DFT results

When Ge$_{3}$Si (No. 156) ((0001)-plane biaxial strain: -0.75%) is calculated with PBEsol (remark: without LO-TO splitting), the top optical phonon is 403 cm-1.
We ran MACE-MPA-0 (machine-learned potential) on InCoAgPd$_{3}$ (P3m1, no. 156) (remark: without LO-TO splitting) and found that its top optical phonon is 176 cm-1.
When MoAsBr (No. 160) (external pressure of 1 GPa) is calculated with PBE+D3(BJ) (remark: without LO-TO splitting), the top optical phonon is 310 cm-1.
We ran SevenNet-0 (machine-learned potential) on Mg$_{2}$SnGeO$_{6}$ (No. 146) (remark: without LO-TO splitting) and found that its top optical phonon is 628 cm-1.
We ran PBE+D3(BJ) on WMoSe$_{4}$ (No. 187) ((0001)-plane biaxial strain: +2.4%) (remark: without LO-TO splitting) and found that its top optical phonon is 341 cm-1.
When InTaO$_{4}$ (No. 65) ((100)-plane biaxial strain: -2%) is calculated with PBE (remark: without LO-TO splitting), the top optical phonon is 793 cm-1. Experiment gives unstrained InTaO4 (P2/c) a highest zone-centre phonon of 829 cm⁻¹ (powder, Raman scattering).
When CaSO4 (F-43m) (+0.5% uniaxial strain along [001]) is calculated with MACE-MPA-0+D3(BJ) (machine-learned potential) (remark: without LO-TO splitting), the top optical phonon is 1064 cm-1. When unstrained CaSO4 (Cmcm) is measured, the highest zone-centre phonon is 1160 cm⁻¹ (Raman).
We ran PBE on Al$_{4}$As$_{3}$Sb (No. 160) (external pressure of 2 GPa) (remark: without LO-TO splitting) and found that its top optical phonon is 379 cm-1.
We ran PBEsol on Pb$_{3}$Sc$_{2}$O$_{5}$F$_{2}$ (No. 139) (remark: without LO-TO splitting) and found that its top optical phonon is 675 cm-1.
We ran r2SCAN on MgGeN$_{2}$ (No. 156) (remark: without LO-TO splitting) and found that its top optical phonon is 834 cm-1.
We ran revPBE on anatase (TiO$_{2}$) (uniaxially strained by +2% along [001], zero transverse strain) (remark: without LO-TO splitting) and found that its top optical phonon is 586 cm-1. In experiments on unstrained TiO2 (anatase, I41/amd), the highest zone-centre phonon is 639 cm⁻¹ (powder, Raman).
When FeNi$_{2}$Pt (No. 47) is calculated with PET-OMat-S (machine-learned potential) (remark: without LO-TO splitting), the top optical phonon is 244 cm-1.
We ran PBEsol on CdZnTe$_{2}$ (No. 156) (uniaxial [11$\bar{2}$0] strain of +0.75%) (remark: without LO-TO splitting) and found that its top optical phonon is 175 cm-1.
We ran PBEsol on Ga2AlN3 (P63mc) (+2.25% shear strain between [0001] and [11-20]) (remark: without LO-TO splitting) and found that its top optical phonon is 801 cm-1.
When layered hexagonal AlN (No. 194) ((10$\bar{1}$0)-plane biaxial strain: -0.75%) is calculated with PBE (remark: without LO-TO splitting), the top optical phonon is 680 cm-1. As measured, AlN (F-43m) has a highest zone-centre phonon of 646 cm⁻¹ (film, infrared spectroscopic ellipsometry).
We ran GFN1-xTB (tight binding) on HfTi$_{5}$N$_{6}$ (No. 2) (remark: without LO-TO splitting) and found that its top optical phonon is 487 cm-1.